Task: estimate the PBE result for AlNbIr₂ (Fm-3m, no. 225).
Answer: volume 15 Å³ per atom

Q: What does r2SCAN give for VW4C4N (Pmm2)?
A: The density is 13.97 g/cm³, the energy above competing phases is 46 meV/atom, the cohesive energy is 7.55 eV/atom and the states at Fermi level is 0.14 per eV per atom.

Task: estimate the HSE06 result for InZnLi₃Ge₂ (R3m, no. 160).
Answer: calculated band gap 0.0 eV

Task: estimate the HSE06 result for SnCdF₆ (R-3, no. 148).
Answer: calculated band gap 6.2 eV

Q: What does PBE give for AlCs₂F₅ (P4/mmm, no. 123)?
A: The volume is 22 Å³ per atom.
Experimentally, AlCs2F5 (Pmn21) has a volume of 19.29 Å³/atom (295 K, diffraction).

Q: What does r²SCAN+rVV10 give for Mn₄CBr₄ (I-4, no. 82)?
A: The net moment is 0.0 μB per atom.

Task: estimate the r2SCAN result for Cu₃Ge (Fm-3m, no. 225).
Answer: net moment 0.0 μB per atom

Q: What does r²SCAN+U+rVV10 give for VOBr₂ (Ama2, no. 40) (remark: the magnetic order is undecided)?
A: The largest atomic moment is 0.77 μB, the magnetisation is 0.14 T and the lead of parallel spins over the best other order is 0.0 meV per magnetic atom.

Task: estimate the HSE06 result for BeLiBO₃ (Cc, no. 9).
Answer: calculated band gap 8.6 eV

Q: What does r²SCANh give for PoO₂ (Fm-3m, no. 225)?
A: The calculated band gap is 2.6 eV.

Q: What does r2SCAN give for Sr2CoO3Cl (Pmmn)?
A: The energy of formation is -2.4 eV per atom.

Q: What does PBEsol give for RhTe₂ (Pa-3, no. 205)?
A: The net moment is 0.0 μB per atom.

Q: What does r²SCAN+rVV10 give for Co₂BiRbO₆ (P312, no. 149) (spin-paired calculation)?
A: The shear modulus is 34.4 GPa and the Young's modulus is 88.6 GPa.

Q: What does r²SCAN+rVV10 give for Cr₂Li₇O₂F₉ (C2/m, no. 12)?
A: The volume is 9 Å³ per atom.

Task: estimate the PBE result for GaCsS₂-mC16 (C2/c, no. 15).
Answer: density 3.34 g/cm³, energy above competing phases -62 meV/atom and cohesive energy 3.44 eV/atom

Q: What does r2SCAN give for ReSr₂CsO₆ (P2₁/m, no. 11)?
A: The net moment is 0.0 μB per atom.